Computed values

Q: What does MACE-MPA-0 (machine-learned potential) give for CeRhIn₅ (P4/mmm) (biaxially strained by -2.4% in the (001) plane)?
A: The strain energy is 10.99 meV per atom and the average in-plane stress (σxx + σyy)/2 (tensile > 0) is -3.179 GPa.

Task: estimate the DFT-PBE result for NiPd (Pm3̄m) (at 1.5 GPa).
Answer: density of states within about 0.2 eV of the Fermi energy 1.384 states/eV per atom, avg. Fermi velocity vF 3.059 10⁵ m/s, spin polarisation near the Fermi level -64.09 % and largest atomic spin magnetic moment 0.802 Bohr magnetons

Task: estimate the DFT-PBE result for TaNbC (Cm).
Answer: calculated energy band gap 0.00 eV

Experimentally, SiO2 (amorphous) has an electron mass of 0.5 m_e (film, tunnelling effective mass, thermally grown thin oxide, Fowler-Nordheim tunnelling).
Q: What does DFT-PBE give for SiO2 (P6322) (+1.5% biaxial strain in the (11-20) plane, other dimensions held)?
A: The me* is 0.56 m_0.

Q: What does DFT-PBE give for YTi₂Si₂Sb (P4mm) (at 2 GPa)?
A: The cell length a is 3.992 Å, the c lattice constant is 7.434 Å, the density is 5.083 g/cm3, the nearest-neighbor distance averaged over all atoms is 2.715 Å and the average distance from the Si site to its first coordination shell is 2.737 Å.

Q: What does optB86b-vdW give for HfV₄S₅Se₅ (P3m1)?
A: The density of states within about 0.4 eV of the Fermi energy is 0.677 states/eV per atom, the spin polarisation near the Fermi level is 8.97 % and the largest atomic spin magnetic moment is 0.771 Bohr magnetons.

Q: What does DFT-PBEsol give for ordered PbZr₀.₅Ti₀.₅O₃ (P4mm) (-3% (100) biaxial strain, out-of-plane dimension fixed)?
A: The direction-averaged hole mass mh (harmonic mean) is 0.470 m_0, the strain energy is 23.98 meV per atom and the average in-plane stress (σxx + σyy)/2 (tensile > 0) is -9.863 GPa.

As measured, VMn2Al (L2_1, Fm-3m) has a saturation moment per atom of 0.455 μB.
Task: estimate the DFT-PBEsol result for VMn₂Al (P4₂/mmc) (remark: doubtful).
Answer: total magnetic moment per atom 0.46 Bohr magnetons per atom

Task: estimate the EAM (force field) result for gamma′-trinickel aluminide (Pm3̄m).
Answer: lowest ω_opt(Γ) (< 0 if imaginary) 176.8 cm^-1

Task: estimate the DFT-PBEsol result for ordered Cs₀.₅Rb₀.₅GeCl₃ (Pm).
Answer: minimum first-shell distance around Ge 2.328 Å and distance from Ge to its farthest first-shell neighbor 2.339 Å

Task: estimate the DFT-PBEsol result for PtAl₃ (R3̄m).
Answer: formation energy per atom -0.41 eV/atom

Q: What does revTPSS give for Mg₃Al₂N₄ (C2/c)?
A: The calculated energy band gap is 2.85 eV.

In experiments on Al (Fm-3m), the volume is 16.41 Å³/atom (diffraction).
Q: What does PBE+D3 give for aluminum?
A: The V/N is 16.1 Å3/atom.

Q: What does SevenNet-0 (machine-learned potential) give for an ultrathin sheet of Sb₂Se₂Te (in-plane εxx = εyy = -3%) (remark: without LO-TO splitting)?
A: The highest optical phonon frequency at Γ is 187 cm^-1.

Q: What does MACE-MPA-0+D3(BJ) (machine-learned potential) give for ordered Cd₀.₅Zn₀.₅Te (P3m1) (biaxially strained by +0.8% in the (0001) plane)?
A: The V/N is 32.1 Å3/atom.

Experimentally, PbTe (Fm-3m) at ambient pressure has a longitudinal speed of sound of 2910 m/s (300 K, ultrasonic pulse-echo) and a transverse speed of sound of 1.61 km/s (300 K, ultrasonic pulse-echo). Experimentally, PbTe (rock salt, Fm-3m) at ambient pressure has a Debye temperature of 130 K (300 K).
Q: What does GFN1-xTB (tight binding) give for PbTe (Fm-3m) (at 4 GPa)?
A: The polycrystalline P-wave velocity is 4.347 km s⁻¹, the polycrystalline transverse sound velocity is 2.315 km s⁻¹ and the Debye temperature (elastic) is 250.8 K.